AlBP₂ (space group R3m) (uniaxial strain ε = +2% along [11-20]) was studied in PBEsol, where its theoretical Eg (direct) equals 1.251 eV. B3 BeSe was studied in PBEsol (remark: without LO-TO splitting), where its maximum zone-center phonon frequency (no LO-TO splitting) equals 509 cm-1. As measured, BeSe (F-43m) has a highest zone-centre phonon of 501 cm⁻¹ (film, Raman scattering). AlB2-type TiB₂ was studied in PBEsol (remark: without LO-TO splitting), where its maximum zone-center phonon frequency (no LO-TO splitting) equals 902 cm-1. Within PET-OMAD-S (machine-learned potential), TlCl (space group Fm-3m) (lattice parameters set to CsCl values) is found to have a shear modulus (VRH average) of 2.10 GPa, an isotropic Young's modulus in the Voigt–Reuss–Hill (VRH) scheme of 5.55 GPa, a C11 of 5.60 GPa, a C12 of 4.81 GPa, a C44 of 5.28 GPa and a νH of 0.318. Experimentally, unstrained TlCl (Pm-3m) has a shear modulus of 9.3 GPa, a Young's modulus of 25 GPa and a Poisson's ratio of 0.33. Within PBEsol, Hf₂ZrC₃ (space group P-3m1) (lattice parameters set to Hf₂TiC₃ values) is found to have a density of states N(E) averaged over approximately EF ± 0.2 eV of 0.138 states/eV per atom, a Drude plasma energy ħω_p averaged over directions of 3.477 eV, an unscreened plasma energy in the basal plane of 3.449 eV, a bare c-axis plasma frequency ωp,c of 3.533 eV, a ⟨ρλ⟩ (orientational average) of 27.94 10⁻¹⁶ Ω m² and a resistivity–mean free path product in the basal plane of 28.79 10⁻¹⁶ Ω m². Within PBEsol, LaB₂C₂ (space group P4/mbm) is found to have a C33 of 225.1 GPa, a C44 of 94.57 GPa, a νH of 0.215, a polycrystalline longitudinal sound velocity of 7.873 km s⁻¹, a polycrystalline transverse sound velocity of 4.743 km s⁻¹ and a ΘD (elastic) of 695.2 K. zinc-blende BeS (space group F-43m) (+3% uniaxial strain along [111]) was studied in PBE, where its lowest q = 0 optical phonon frequency ν_opt (minus sign if imaginary) equals 519.0 cm-1. Within r2SCAN, BeZnS2 (space group P-4m2) (-3.6% uniaxial strain along [100], other dimensions held) is found to have a CBM effective mass of 0.39 m_e.